formula & space group & lab value & method & remark & result \\
\hline
rock-salt ScSb & Fm-3m & formation enthalpy = -224 kJ/mol (298 K, direct synthesis calorimetry) & PBEsol & - & formation energy from the elements -1.0 eV/atom \\
Ti2MnAl & F-43m & - & r²SCAN & - & modulus of rigidity (G) 73 GPa; modulus of elasticity 178 GPa \\
CaIn$_{2}$As$_{2}$ & R-3m, #166 & - & r²SCAN+rVV10 & - & average volume per atom 26 Å³/atom \\
Co3Pt & P4/mmm & - & r²SCAN & - & mass per unit volume 12.71 g/cc; E$_{compound}$ − E$_{competing}$ phases 89 meV per atom; cohesive energy 4.99 eV/atom; D(E$_{F}$) 0.75 per eV per atom \\
Nb8Fe7CoSb8 & F-43m & - & r²SCAN & - & modulus of rigidity (G) 87 GPa; modulus of elasticity 224 GPa \\
BiGaO$_{2}$ & P-1, #2 & - & r²SCAN+rVV10 & - & average volume per atom 16 Å³/atom \\
CaAlSbO4 & Pnma & - & r²SCAN & - & net magnetic moment μ 0.0 μ_B/atom \\
AsSe$_{2}$ & P2$_{1}$, #4 & - & r²SCAN+rVV10 & - & bulk elastic modulus 21 GPa \\
B24As3P & R3m & - & r²SCAN+rVV10 & - & average volume per atom 9 Å³/atom \\
BaV2Sb2 & P21/m & - & r²SCAN & - & average volume per atom 28 Å³/atom \\
Li6TiSi & P-4m2 & - & r²SCAN & - & formation energy from the elements -0.2 eV/atom \\
GaMoO$_{3}$ & R-3, #148 & - & HSE06 & - & net magnetic moment μ 0.6 μ_B/atom \\
D03 FeCo$_{3}$ & - & - & r²SCAN & - & mass per unit volume 8.64 g/cc; E$_{compound}$ − E$_{competing}$ phases 29 meV per atom; cohesive energy 4.79 eV/atom; D(E$_{F}$) 0.89 per eV per atom \\
In$_{2}$BiSb(110) & Cmmm, #65 & - & r²SCAN+rVV10 & - & surface energy σ 0.3 J/m2 \\
BaRuI$_{6}$ & Pmma, #51 & - & r²SCAN & the magnetic order is undecided & largest site-resolved magnetic moment 0.79 μB; magnetisation μ$_{0M}$ 0.02 T; absolute DOS spin polarization at E$_{F}$ 60 %; E(lowest non-FM order) − E(FM) 1 meV per magnetic atom \\
GeB$_{2}$Se$_{5}$ & Cmcm, #63 & - & r²SCAN+rVV10 & - & formation energy from the elements -0.1 eV/atom \\